How well do first-principles methods describe ganomalite (Ca5Pb9MnSi9O33)?

Volume. Calculations give 14.89 Å³/atom with DFT (r2SCAN) and 14.92 Å³/atom with r2SCAN+U. Measurements give 14.93 Å³/atom (diffraction).

Density. Calculations give 5.66 g/cm³ with r2SCAN+U and 5.67 g/cm³ with DFT (r2SCAN). In the lab it is 5.69 g/cm³ (ganomalite, calculated from unit cell, X-ray cell) and 5.74 g/cm³ (ganomalite, measured specific gravity).